Simulation summary

BiCd$_{2}$NaSe$_{4}$ (P$\bar{3}$m1) by HSE06 → calculated bandgap energy 1.67 eV
K2SiF6 (P-3m1) by r2SCAN0 → calculated bandgap energy 11.51 eV; vs measured: K2SiF6 (Fm-3m): optical gap = 9.6 eV (powder, 7.3 K, exciton peak in synchrotron VUV luminescence excitation spectrum)
AuCl$_{6}$Cs$_{2}$Cu (I4/mmm) by r2SCAN+rVV10 → calculated bandgap energy 0.38 eV
Ba$_{2}$CdO$_{2}$S (R3m) by DD-r2SCANH with spin-orbit coupling → calculated bandgap energy 3.83 eV
AuBiF$_{6}$ (C2/c) by r2SCAN → calculated bandgap energy 2.27 eV
Ba$_{2}$H$_{5}$Ir (I4mm) by HSE06 → calculated bandgap energy 0.80 eV
CsGaO$_{2}$ (I$\bar{4}$2d) by HSE06 → calculated bandgap energy 4.95 eV
PbYVWO8 (I-4) by HSE06 → calculated bandgap energy 3.78 eV
AgGaMn$_{2}$Se$_{4}$ (Pmn2$_{1}$) by r2SCAN+rVV10 → calculated bandgap energy 1.95 eV
Rb2CuTaS4 (C2) by an optimally tuned hybrid with spin-orbit coupling → calculated bandgap energy 3.92 eV
LaLuF6 (C2) by r2SCAN → calculated bandgap energy 7.00 eV
montroydite (HgO) (Pnma) by HSE06 → calculated bandgap energy 2.93 eV; vs measured: band gap = 1.9 eV (powder)